Simulation summary

PBE predicts that rhombohedral Mg$_3$GaAlO$_6$ (R3m) (+1.5% uniaxial strain along [0001]) has an average volume per atom of 11 Å^3/atom.

WC gives triclinic ScGa$_2$Al$_2$N$_5$ (P$\bar{1}$) (remark: doubtful: it includes the strain energy of another functional's geometry) a total-energy difference E − E(ordered C2/m) of -1.385 meV atom⁻¹.

MACE-MPA-0 (machine-learned potential) predicts that orthorhombic HfNbSiO$_6$ (Imm2) has an average volume per atom of 10 Å^3/atom.

SevenNet-l3i5 (machine-learned potential) gives monoclinic MgCd$_3$Zn$_2$O$_6$ (Cm) an average volume per atom of 15 Å^3/atom.

HSE06 predicts that hexagonal ScIn$_2$AlO$_6$ (P$\bar{6}$m2) (on the lattice of ScGa2AlO6) has a calculated band gap of 4.8 eV.

HSE06 gives monoclinic protactinium(V) oxybromide (PaOBr$_3$) (C2/m) (+2.4% shear strain between [100] and [010]) a calculated band gap of 3.1 eV.

PBEsol gives shandite-type Ni$_3$Pb$_2$Se$_2$ (R$\bar{3}$m) (+1.5% biaxial strain in the (10-10) plane, other dimensions held) a mean distance to the closest neighbouring atom of 2.447 Å, a distance from nickel to the closest atom in its first coordination shell of 2.287 Å and a longest Ni–X distance (X = first-shell neighbor) of 2.289 Å.

PBEsol gives PbWS2Se2 (P2/m) a calculated band gap of 0.0 eV.

r2SCAN predicts that hexagonal ordered Ta$_{0.2}$Nb$_{0.8}$N (P$\bar{6}$m2) (-1.2% biaxial strain in the (11-20) plane) has an a-axis lattice constant of 2.929 Å, a lattice constant c of 14.22 Å, a ρ$_{calc}$ of 9.686 g/cm^3, a mean distance to the closest neighbouring atom of 2.205 Å, a distance from tantalum to the closest atom in its first coordination shell of 2.202 Å and a longest Ta–X distance (X = first-shell neighbor) of 2.217 Å.

SCAN gives tetragonal copper zinc tin sulphide (Cu$_2$ZnSnS$_4$) (I$\bar{4}$) a calculated minimum direct energy gap of 0.418 eV.

SevenNet-0 (machine-learned potential) gives orthorhombic SnGe$_2$SiO$_8$ (Immm) a K$_0$ of 197 GPa.

PET-OMat-S (machine-learned potential) gives hexagonal V$_2$SbTe (P$\bar{6}$m2) (remark: not the ground state) a heat of formation of -0.1 eV/atom.

PBE+D3 gives AgGa2S4 (I4/mmm) a N(E) within ~0.2 eV of E$_F$ of 0.603 states/eV per atom.

optB88-vdW predicts that monoclinic ZrSnGe$_4$Si$_2$O$_{16}$ (Cm) (-0.8% uniaxial strain along [001]) has a calculated band gap of 2.0 eV.

PBEsol gives hexagonal Pd$_3$Ni$_3$GeSi$_2$ (P$\bar{6}$) (+0.5% biaxial strain in the (0001) plane) a N(E) within ~0.2 eV of E$_F$ of 0.269 states/eV per atom.

PBE gives LaGdO3 (P3m1) (-1% biaxial strain in the (0001) plane) an a-axis lattice constant of 3.808 Å, a lattice constant c of 6.140 Å, a ρ$_{calc}$ of 7.413 g/cm^3, a mean distance to the closest neighbouring atom of 2.355 Å, a distance from lanthanum to the closest atom in its first coordination shell of 2.341 Å and a longest La–X distance (X = first-shell neighbor) of 2.626 Å.

PBE predicts that tetragonal YFe$_4$Sn$_4$Ge$_2$ (I$\bar{4}$2m) has an a-axis lattice constant of 6.402 Å and a lattice constant c of 9.658 Å.

PBEsol predicts that tetragonal tantalum digermanide (TaGe$_2$) (I4/mmm) (on the lattice of MoGe2) has a mean distance to the closest neighbouring atom of 2.697 Å and a mean Ta-site bond distance (CN = 10) of 2.706 Å.

rev-vdW-DF2 predicts that SnGeSe2 (Pmc21) (on the lattice of SnGeS2) (remark: doubtful: the gap is so narrow that the bands may be inverted) has a direction-averaged hole mass m$_h$ (harmonic mean) of 0.247 mₑ.

PBE+U predicts that orthorhombic Cs$_2$Ni$_6$O$_7$ (Pnnm) has an a-axis lattice constant of 10.30 Å, a b of 10.40 Å and a lattice constant c of 3.863 Å.

MACE-MPA-0 (machine-learned potential) predicts that LaNbO4 (P2/c) (on the lattice of YNbO4) has a K$_0$ of 204 GPa. Experimentally, LaNbO4 (C2/c) has a bulk modulus of 111 GPa (high-pressure study to 3.3 GPa).

PBE gives rhombohedral BaPbF$_4$ (R$\bar{3}$m) (remark: without LO-TO splitting) a highest Γ-point phonon frequency of 282 1/cm.

PBEsol predicts that hexagonal Ti$_6$ZnSn (P$\bar{6}$m2) (remark: doubtful) has a G$_{VRH}$ of 50.95 GPa, an E$_{VRH}$ of 134.3 GPa, an elastic stiffness c11 of 188.5 GPa, an elastic stiffness c12 of 97.25 GPa, an elastic stiffness c13 of 77.50 GPa and an elastic stiffness c33 of 227.1 GPa.

GFN1-xTB (tight binding) predicts that germanium (Ge) has a G$_{VRH}$ of 33.27 GPa, an E$_{VRH}$ of 86.05 GPa, an elastic stiffness c11 of 104.4 GPa, an elastic stiffness c12 of 51.94 GPa, an elastic stiffness c44 of 39.00 GPa and a Poisson's ratio (Voigt–Reuss–Hill average) of 0.293. Experiment gives it a shear modulus of 52 GPa (300 K), a Young's modulus of 129 GPa, a C11 of 128.8 GPa (300 K), a C12 of 48.3 GPa (single crystal, 300 K), a C44 of 66.66 GPa (single crystal, 298 K) and a Poisson's ratio of 0.207 (isotropic average of measured elastic constants).

r²SCAN+D3(BJ) predicts that rhombohedral phosphorus(III) iodide (PI$_3$) (R$\bar{3}$) (at 8 GPa) has an average volume per atom of 28 Å^3/atom.

PBEsol predicts that Ga3AlN2As2 (Cmm2) (+2% biaxial strain in the (001) plane) has an a-axis lattice constant of 7.256 Å, a b of 7.332 Å, a lattice constant c of 4.955 Å, a ρ$_{calc}$ of 5.216 g/cm^3, a mean distance to the closest neighbouring atom of 2.115 Å and a distance from nitrogen to the closest atom in its first coordination shell of 1.971 Å.

SCAN gives NaCl-type caesium chloride an average volume per atom of 42 Å^3/atom. Experiment gives it a volume of 43.24 Å³/atom (diffraction).

PBE gives hexagonal Zr$_2$V$_3$Fe$_9$P$_7$ (P$\bar{6}$) a net spin moment of 0.4 Bohr magnetons per atom.

r2SCAN gives rhombohedral ordered AlP$_{0.5}$As$_{0.5}$ (R3m) a wavenumber of the lowest-lying optical phonon at the Brillouin zone centre (negative if imaginary) of 96.12 1/cm.

SevenNet-0 (machine-learned potential) gives orthorhombic WHfO$_4$ (Pnc2) (remark: without LO-TO splitting) a highest Γ-point phonon frequency of 586 1/cm.

GLLB-SC predicts that trigonal CdZn$_2$Se$_3$ (P3m1) (+1.5% uniaxial strain along [11-20]) has a conduction-band effective mass of 0.11 mₑ.

PBEsol gives monoclinic Al$_3$V$_3$N$_8$ (Pm) an a-axis lattice constant of 7.481 Å, a b of 3.176 Å, a lattice constant c of 7.788 Å, a ρ$_{calc}$ of 3.495 g/cm^3, a mean distance to the closest neighbouring atom of 1.802 Å and a ∠(a, c) of the conventional cell of 117.4 deg.